Simulation summary

[PET-OMat-S (machine-learned potential)] Al₈Pt₅Ru₃ (space group Pm3̄m, cubic): heat of formation = -0.90 eV atom⁻¹
[MS0] Al₅W (space group P6₃22, hexagonal), substitutional chromium on the tungsten site, site fraction 1/6: electronic DOS in a window of about ±0.4 eV centered on the Fermi energy = 0.196 states/eV per atom
[PBEsol] Zr2Co2Au (space group P4/mbm), (100) surface, 10.4 Å film: calculated electronic band gap = 0.00 eV
[mBEEF] SnSe (space group I4/m, tetragonal), (100) facet, 11.4 Å thick: calculated E_g^dir = 1.786 eV; vs measured: bulk SnSe (orthorhombic (GeS-type, Pnma)): smallest direct gap = 1.07 eV (single crystal, 20 K, photoreflectance)
[PBEsol] Pd₄Sr₂P₃Sb (space group P4̄m2, tetragonal), substitutional cadmium on the antimony site, site fraction 1/4: electronic DOS in a window of about ±0.4 eV centered on the Fermi energy = 0.498 states/eV per atom
[r2SCAN+rVV10] PtFe (space group Pmma, orthorhombic), neutral platinum vacancy, 32-site supercell, μ_Fe at the Fe-rich limit (remark: doubtful: it includes the strain energy of another functional's geometry): E_f = 1.84 eV
[r²SCAN] SnRh₂Cr (space group P4/mmm, tetragonal), substitutional cobalt on the chromium site, site fraction 1/8: electronic DOS in a window of about ±0.4 eV centered on the Fermi energy = 0.610 states/eV per atom, spin polarization ratio near the Fermi energy = 41.15 %, net spin magnetic moment per cell = 27.94 μB, largest local magnetic moment (spin contribution) = 3.512 μB
[vdW-DF] Zn₄ScCa (space group F4̄3m, cubic), substitutional lutetium on the scandium site, site fraction 1/4: electronic DOS in a window of about ±0.4 eV centered on the Fermi energy = 0.530 states/eV per atom
[PET-OMAD-S (machine-learned potential)] CuBaSbSe₃ (space group P1̄, triclinic), substitutional tin on the antimony site, site fraction 1/6: energy of substitution = -0.36 eV
[rVV10] HfSTe (space group P-3m1) (remark: doubtful): electronic DOS in a window of about ±0.4 eV centered on the Fermi energy = 0.281 states/eV per atom
[PBEsol] IrKF₆ (space group R3̄m, rhombohedral): V/N = 15.4 Å^3/atom
[PBEsol] full-Heusler AlFeCo₂, substitutional tin on the aluminum site, site fraction 1/8: net spin magnetic moment per cell = 40.43 μB, largest local magnetic moment (spin contribution) = 2.781 μB
[PBEsol] delafossite ScCuO2 (space group R-3m): lattice parameter a = 3.202 Å, c = 16.93 Å; vs measured: a = 3.22, c = 17.099 Å (delafossite)
[r²SCAN] Mg8In3 (space group C2/m), (110) surface, 8.1 Å film: surface energy per unit area = 0.79 J m⁻²
[r²SCAN] RuMo₃N₄ (space group P6̄m2, hexagonal), substitutional manganese on the molybdenum site (site 4 of 4), 5.56% Mn doping: electronic DOS in a window of about ±0.4 eV centered on the Fermi energy = 0.460 states/eV per atom, spin polarization ratio near the Fermi energy = 3.53 %, largest local magnetic moment (spin contribution) = 3.547 μB
[HSE06] OsNaF₆ (space group C2, monoclinic): magnetic moment per atom = 0.38 μ_B/atom
[PBEsol] BiCu₇O₁₂ (space group Im3̄, cubic), neutral copper vacancy (4-fold site), 40-atom cell, μ_i = μ_i(pure element): E_f = 4.49 eV
[PBEsol] Sc4Pd2AgIn (space group C2/m): electronic DOS in a window of about ±0.4 eV centered on the Fermi energy = 0.812 states/eV per atom
[r2SCAN+D4] Al₄GaIn₃Sb₈ (space group Pm, monoclinic), neutral antimony vacancy (site 3 of 8), simulation box of 32 atoms: calculated HOMO-LUMO gap = 0.000 eV
[SG4] Sn₄MoNb (space group I4/mcm, tetragonal), substitutional lead on the tin site, site fraction 1/16 (remark: doubtful: it includes the strain energy of another functional's geometry): energy of substitution = 0.76 eV
[PBEsol] GaZnTiHf (space group I4̄m2, tetragonal), (100) facet, 4.1 Å thick: surface energy per unit area = 1.84 J m⁻²
[HSE06] Ni₄TiMg₃ (space group P4/mmm, tetragonal) (remark: doubtful: it includes the strain energy of another functional's geometry): heat of formation = -0.24 eV atom⁻¹
[SCAN+rVV10] pyrochlore In₂Si₂O₇, substitutional molybdenum on the silicon site, site fraction 1/8 (remark: doubtful): calculated largest energy gap near the Fermi level = 1.137 eV
[r²SCAN] Ca4Al6O13 (space group I-43m), Rh substituting for Al, 1 in 12: net spin magnetic moment per cell = 2 μB, largest local magnetic moment (spin contribution) = 1.160 μB